Calculated properties

Q: What does PBE+U give for Na₆Co₂O₅ in P4₂/mnm?
A: The E_form is -1.46 eV/atom.

Q: What does DFT-PBE give for Cr₅Te₈ in P-3m1 (external pressure of 2 GPa)?
A: The magnetic moment is 1.09 Bohr magnetons per atom.
Experiment gives CrTe1.6 (alloy, C2/m) at ambient pressure a saturation moment per atom of 0.9231 μB (saturation magnetization).

Task: estimate the optB88-vdW result for GeBiSbSe₄ in I-4m2 (external pressure of 8 GPa).
Answer: theoretical VBM–CBM gap 0.00 eV

Q: What does DFT-PBE give for YScInN₃ in P3m1 (+3.6% shear, axes [11-20] and [0001]) (remark: doubtful)?
A: The electron effective mass m* is 0.50 m_0.